DFT results

At the PBE+D3(BJ) level, edgarbaileyite (Hg6Si2O7) (-1.6% uniaxial strain along [100]) shows a mh* (harmonic average over directions) of 0.760 m_e, a strain energy of 1.960 meV per atom and a σ (uniaxial, tension positive) of -2.148 GPa.
At the HSE06@PBE level, monoclinic H2CdO2 (-2% uniaxial strain along [100]) shows a calculated direct band gap of 3.321 eV.
At the r²SCAN+rVV10 level, NiPSe3 (R3) shows a mh* (harmonic average over directions) of 1.158 m_e and a max. atomic spin moment ms of 1.290 μ_B.
According to CHGNet 0.3.0 (machine-learned potential), ordered NiSi0.25Ge0.75 (Pm, No. 6) (+1.6% biaxial strain in the (010) plane) has a volume of 13.4 Å3/atom.
According to DFT (PBEsol), rock-salt KF has a theoretical density of 2.579 g/cm^3, a mean nearest-neighbour distance of 2.655 Å, a unit-cell parameter a of 5.309 Å and a mean bond length between the F site and its 6 nearest neighbours of 2.655 Å. As measured, KF (Fm-3m) has a density of 2.48 g/cm³ (carobbiite) and a = 5.35 Å (experimental value quoted from Bührer).
At the DFT (PBE) level, CdHgSe2 (P-4m2) shows a bulk modulus B0 of 44 GPa.
At the DFT (PBE) level, ordered Ta0.5Nb0.5P (P3m1, No. 156) shows a ΔHf of -0.16 eV/atom.
According to DFT (PBE), PtAu2CoSi4 (Pm, No. 6) has a near-Fermi-level density of states (DOS, window half-width ≈ 0.2 eV) of 0.364 states/eV per atom.
At the PET-OMat-S (machine-learned potential) level, WNi (P4/mmm, No. 123) shows a ΔHf of 0.08 eV/atom.
According to DFT (PBE), WO3 (Pm-3m) (remark: without LO-TO splitting) has a highest-frequency Γ mode without LO–TO splitting of 561 cm-1.
According to DFT (r2SCAN), hcp Mn (P6_3/mmc, No. 194) has a volume of 10.4 Å3/atom. Measurements on Mn (I-43m) find a volume of 12.20 Å³/atom (diffraction).
According to DFT (PBE), a sheet of HfZrSn2Te8 has an electron work function of 5.01 eV.
According to DFT (PBE), SrGaGeH (P3m1, No. 156) (+1% biaxial strain in the (10-10) plane) has a volume of 20.1 Å3/atom.
According to DFT (r2SCAN), PbIrAs2 (R3m, No. 160) (at 4 GPa) has a calculated band gap of 0.00 eV.
At the r²SCAN+SOC level, ordered PtMoSe0.5Te3.5 (Pm, No. 6) shows a near-Fermi-level density of states (DOS, window half-width ≈ 0.4 eV) of 0.364 states/eV per atom.
At the SCAN level, HfSn3O8 (Cmmm, No. 65) shows a mh* (harmonic average over directions) of 0.988 m_e.
According to DFT (PBEsol), hcp Ag (P6_3/mmc, No. 194) (remark: doubtful: it includes the strain energy of another functional's geometry) has an energy relative to fcc of 3.99 meV per atom.
At the PET-MAD-S 1.6 (machine-learned potential) level, GaAl2Br9 (P-3m1, No. 164) shows a softest optical mode frequency at q = 0 (negative if unstable) of -108.8 cm-1.
According to Stillinger-Weber (force field), Cd2ZnSTe2 (Imm2, No. 44) (+2% biaxial strain in the (001) plane) has a volume of 29.3 Å3/atom.
At the DFT (PBEsol) level, NaCu3O2 (R-3m, No. 166) (remark: doubtful) shows a direction-averaged optical dielectric constant of 5.988.
At the DFT (PBE) level, HfSi2C3 (P3m1, No. 156) shows a ΔHf of -0.13 eV/atom.
At the PET-MAD-S 1.6 (machine-learned potential) level, HfV4C3 (P6_3/mmc, No. 194) (+2% uniaxial strain along [0001], other dimensions held) shows a strain energy of 4.780 meV per atom and a σ (uniaxial, tension positive) of 6.677 GPa.
According to rev-vdW-DF2, CuAlS2 (Amm2) has a near-Fermi-level density of states (DOS, window half-width ≈ 0.2 eV) of 0.167 states/eV per atom and an avg. Fermi velocity vF of 8.501 10⁵ m/s.
At the DFT (PBEsol) level, MgReSbBi (I4/mmm) (at 3 GPa) shows a near-Fermi-level density of states (DOS, window half-width ≈ 0.2 eV) of 0.792 states/eV per atom.
At the PBE+D3(BJ) level, MgSnO2 (Pm) (at 7.5 GPa) shows a unit-cell parameter a of 4.696 Å, a unit-cell parameter b of 3.321 Å, a c-axis lattice parameter of 10.71 Å, a theoretical density of 5.239 g/cm^3, a mean nearest-neighbour distance of 2.012 Å and a shortest center-to-vertex distance in the O coordination polyhedron of 1.952 Å.
At the GFN1-xTB (tight binding) level, wurtzite CuI (P6_3mc, No. 186) shows a volume of 29.7 Å3/atom. When it is measured, the volume is 28.51 Å³/atom (diffraction).
According to r²SCAN+rVV10, AsSbSTe2 (R3m, No. 160) has a volume of 27.7 Å3/atom.
According to MACE-MPA-0 (machine-learned potential), LiAg3Rh2O6 (C2/m, No. 12) (+1.5% uniaxial strain along [001]) has a strain energy of 1.314 meV per atom and a σ (uniaxial, tension positive) of 2.197 GPa.
At the DFT (PBEsol) level, BiTe (R-3m) (+1.5% biaxial strain in the (0001) plane) shows an out-of-plane strain ε⊥ for the (0001) orientation of -2.923 %.
At the PBE+D3(BJ) level, Al4Se3S (P3m1) shows a conduction-band effective mass of 0.48 m_e.
According to PW91, CuAu-I ordered In0.5Ga0.5As (P-4m2, No. 115) has a softest optical mode frequency at q = 0 (negative if unstable) of 56.81 cm-1.
At the DFT (PBE) level, ScGaN2 (R-3m) (remark: doubtful: it includes the strain energy of another functional's geometry) shows a ΔHf of -0.89 eV/atom.